First-principles data

DFT-HSE06 gives Ba2 Ge7 Mg12 [P-6] an energy of formation of -0.42 eV per atom. DFT-r2SCAN gives F5 K1 Ni1 [P21/c] an energy of formation of -2.20 eV per atom. r2SCAN+rVV10 predicts that As1 Ba1 Cs1 Se4 [Pnma] has an energy of formation of -1.17 eV per atom. DFT-r2SCAN gives Cd1 O11 V4 [Cmcm] an energy of formation of -2.36 eV per atom. DFT-r2SCAN predicts that Ag1 Ga1 Na3 O4 V1 [R3m] has an energy of formation of -1.75 eV per atom. DFT-r2SCAN gives La3 O1 Si1 [Pnma] an energy of formation of -1.54 eV per atom. r2SCAN+U predicts that Ca1 Co6 O12 [C2/c] has an energy of formation of -1.23 eV per atom. DFT-r2SCAN predicts that AlB2-type CaGa2 [P6/mmm] has an energy of formation of -0.58 eV per atom. In the lab, CaGa2 (P63/mmc) shows a formation enthalpy of -116 kJ/mol (give or take 0.05, at 298 K, by liquid-gallium solution calorimetry). DFT-r2SCAN gives C2 Fe1 Pa1 [P4/nmm] an energy of formation of -0.28 eV per atom. DFT-r2SCAN predicts that Ag2 Si1 Te3 [Cc] has an energy of formation of -0.10 eV per atom. r2SCAN+rVV10 gives Co1 Ga3 Na4 O8 [R-3m] an energy of formation of -1.94 eV per atom. DFT-r2SCAN predicts that WGe2 [I4/mmm] has an energy of formation of 0.13 eV per atom. DFT-r2SCAN predicts that Sn3 Ti3 V2 [P63/mcm] has an energy of formation of -0.29 eV per atom. DFT-PBEsol gives Cd1 Ga2 O4 [R3m] an energy of formation of -1.62 eV per atom. Measurements on Cd1 Ga2 O4 (cubic) find a formation enthalpy of -1355.6 kJ/mol (298 K). r2SCAN+rVV10 predicts that RbInAs4 [C2] has an energy of formation of -0.35 eV per atom. DFT-r2SCAN gives O26 Sb1 Ta3 Zr8 [C2] an energy of formation of -3.35 eV per atom. DFT-r2SCAN predicts that Tb2NiZnGe2H4 [P-6m2] has an energy of formation of -0.60 eV per atom. r2SCAN+rVV10 gives Br1 F1 N2 Ti2 [P4/nmm] an energy of formation of -2.06 eV per atom. r2SCAN+rVV10 gives Ir1 S1 Si1 [P21/c] an energy of formation of -0.72 eV per atom. DFT-HSE06 gives Bi1 O6 Rb2 Ta1 [Fm-3m] an energy of formation of -1.80 eV per atom. r2SCAN+rVV10 gives Bi2 Pb3 Te6 [Cmcm] an energy of formation of -0.35 eV per atom. DFT-r2SCAN predicts that Al2 Ba3 Sb4 [Fdd2] has an energy of formation of -0.80 eV per atom. DFT-r2SCAN gives C49 HfSi2 [Cmcm] an energy of formation of -0.56 eV per atom. DFT-r2SCAN gives Be3 N1 [P-3m1] an energy of formation of -0.28 eV per atom.